## CuAlF6 in P-3, no. 147
DFT-r2SCAN results
remark: doubtful
largest local spin magnetic moment μ_spin: 1.125 μB

## HP-bismuth oxide in P31c, no. 159
HSEsol results
computed direct band gap: 2.525 eV
measured: Bi2O3 (β, tetragonal, P-421c): band gap = 2.58 eV

## InAl2Sb3 in Imm2, no. 44
DFT (LDA) results
computed direct band gap: 0.964 eV

## ordered GaPSe1.5Te1.5 in P2/m, no. 10
rVV10 results
density of states N(E) averaged over approximately E_F ± 0.2 eV: 0.336 states/eV per atom

## ordered Sr0.5Ca0.5Y2O4 in F-43m, no. 216
DFT (LDA) results
hole effective mass (harmonic mean over directions): 1.505 mₑ

## LiAlSe2 in I-42d
HSEsol results
electron effective mass: 0.39 mₑ

## Na2La2BiCl5 in I4/mmm, no. 139
PET-OMat-S+D3(BJ) (machine-learned potential) results
remark: without LO-TO splitting
maximum zone-center phonon frequency (no LO-TO splitting): 257 cm⁻¹

## Mn6CoAl in P4/mmm, no. 123
SevenNet-l3i5 (machine-learned potential) results
K_0: 114 GPa

## Mg2ZrGeO6 in R3
rigid-ion Morse (force field) results
K_0: 209 GPa

## Ag2Cu3PdSn2 in Pm, no. 6
DFT-r2SCAN results
average distance from the Pd site to its 12 nearest neighbors: 2.820 Å

## PbSiN2 in I-42d, no. 122, using the CaSiN2 cell parameters
LAK results
computed direct band gap: 1.516 eV

## FeNb2Ga2 in P4/mbm, no. 127
DFT-PBEsol results
E_f: -0.19 eV atom⁻¹

## Lu5FeAg4 in P4/mmm, no. 123
DFT-r2SCAN results
computed band-gap energy: 0.00 eV

## ordered Mg0.2Hg0.2Zn0.6S in Imm2, no. 44
DFT-PBEsol results
hole effective mass (harmonic mean over directions): 0.446 mₑ

## Ni2B (dinickel boride) in I4/mcm, no. 140, +0.5% [001] uniaxial strain
LDA (VWN) results
density of states N(E) averaged over approximately E_F ± 0.2 eV: 0.606 states/eV per atom

## NaTaF6 (sodium hexafluorotantalate) in P42/mcm, no. 132
DFT-PBEsol results
D_calc: 4.665 g/cc
⟨d_NN⟩: 1.963 Å
lattice parameter a: 4.934 Å
cell length c: 9.296 Å

## Ni3AgSb2Bi in Cm, +0.75% uniaxial strain along [001]
DFT-r2SCAN results
volume per atom: 18.2 Å^3/atom

## Ta2N in P-31m, +2.4% uniaxial strain along [1-100], other dimensions held
DFT-r2SCAN results
remark: doubtful
energy relative to the unstrained structure: 11.17 meV per atom

## Ti2MnPt2CuAl2 in P-4m2, no. 115
DFT-HSE06 results
E_f: -0.70 eV atom⁻¹

## Ta4RhAl in I422, no. 97
MACE-MPA-0 (machine-learned potential) results
shear modulus (VRH average): 56.60 GPa
Hill Young's modulus E_H: 156.9 GPa
stiffness matrix element C11: 319.5 GPa
stiffness matrix element C12: 213.6 GPa
stiffness matrix element C13: 172.7 GPa
stiffness matrix element C33: 310.8 GPa

## SrIrRhO6 in P-31c, no. 163
DFT (LDA) results
net magnetization: 0.17 Bohr magnetons per atom

## RbKP6 in I422
DFT-PBEsol results
remark: without LO-TO splitting
maximum zone-center phonon frequency (no LO-TO splitting): 781 cm⁻¹

## CaNi4Ga3 in R-3m, no. 166
vdW-DF-cx results
remark: doubtful: it includes the strain energy of another functional's geometry
E_f: -0.32 eV atom⁻¹

## Fe5CoPd6 in Immm, no. 71
EAM (force field) results
remark: without LO-TO splitting
maximum zone-center phonon frequency (no LO-TO splitting): 246 cm⁻¹

## Sc4RuCo2Zn in R-3m
TM results
remark: doubtful: it includes the strain energy of another functional's geometry
E_f: -0.35 eV atom⁻¹

## HfGe2 (hafnium digermanide) in I4/mmm, no. 139
PET-OMat-S (machine-learned potential) results
E_f: -0.24 eV atom⁻¹

## Eu2ZnAs2 in P63mc, no. 186
PBE+U results
volume per atom: 26.9 Å^3/atom

## Pt2Au3 in R-3m, no. 166, under an applied pressure of 4 GPa
rMS-RPBEl results
computed band-gap energy: 0.00 eV

## Au7Cu2In2 in Immm, no. 71
DFT-PBEsol results
computed band-gap energy: 0.00 eV

## ZrHfSnSe6 in P3m1, no. 156
BEEF-vdW results
volume per atom: 28.5 Å^3/atom

## Al2BAs3 in Imm2, no. 44, shear strain of +1.5% between the [001] and [100] directions
DFT-PBEsol results
energy relative to the unstrained structure: 0.882 meV per atom
shear stress component: 0.964 GPa

## BaMnCO3F2 in P63/m, no. 176, treated as non-magnetic
DFT-r2SCAN results
remark: doubtful
cell length c: 9.895 Å
measured: BaMnCO3F2 (P63/m): a = 4.912, c = 9.919 Å (diffraction)